formula & symmetry & functional & result & lab value \\
\hline
Sn$_{4}$As$_{3}$ & R$\bar{3}$m & RPBE & average volume per atom 27 Å³/atom & volume 24.76 Å³/atom (diffraction) \\
zinc-blende AlAs & F-43m & DFT-r2SCAN & longitudinal sound speed c$_{l}$ 6.06 km s⁻¹; S-wave velocity V$_{S}$ 3.49 km s⁻¹; Debye characteristic temperature 403 K & longitudinal speed of sound 5.7 km/s (approximate, derived from GaAs/AlAs superlattice line frequencies with elastic model, along growth axis, Raman folded acoustic phonons), Debye temperature 416 K (single crystal) \\
CuCd(SeO$_{3}$)$_{2}$ & P2$_{1}$/c & rev-vdW-DF2 & Cu spin moment 0.59 μB & - \\
Ba$_{2}$B$_{6}$O$_{9}$(OH)$_{4}$ & P2$_{1}$ & DFT-HSE06 & calculated bandgap 7.2 eV & - \\
Mg$_{7}$Si$_{4}$O$_{14}$(OH)$_{2}$ & C2 & RPBE & effective isotropic shear modulus μ 75.1 GPa; isotropic Young's modulus 185 GPa; Poisson's ratio of a randomly oriented polycrystal 0.233 & - \\
CdO & Fm-3m & r2SCAN+rVV10 & a 4.687 Å & a = 4.695 Å (cubic) \\
Heusler Ni$_{2}$MnIn & - & DFT-r2SCAN & a 6.031 Å & a = 6.069 Å (L21, 298 K) \\
MgAgAs-type HfNiSn & - & DFT-r2SCAN & incompressibility 138 GPa & - \\
BeSO$_{4}$ & I$\bar{4}$ & HSE06+D3 & ΔH$_{f}$ -1.9 eV atom⁻¹ & formation enthalpy -288.05 kcal/mol (α, 298 K) \\
D019 Mn$_{3}$Ge & - & PBE0 & a 5.755 Å; c-axis lattice parameter 4.544 Å & a = 5.36, c = 4.32 Å (hexagonal DO19) \\
full-Heusler Co$_{2}$FeSi & - & revTPSS & a 5.557 Å & a = 5.64 Å (298 K) \\
Lu2O3 & Ia-3 & r2SCANh & effective isotropic shear modulus μ 76.3 GPa; isotropic Young's modulus 198 GPa; Poisson's ratio of a randomly oriented polycrystal 0.300; C$_{11}$ 252 GPa; C$_{12}$ 122 GPa; C$_{13}$ 122 GPa & shear modulus 69.31 GPa (Mn2O3 type, polycrystal, 293 K, 96% dense, resonance), Young's modulus 178 GPa (ceramic), Poisson's ratio 0.287 (293 K) \\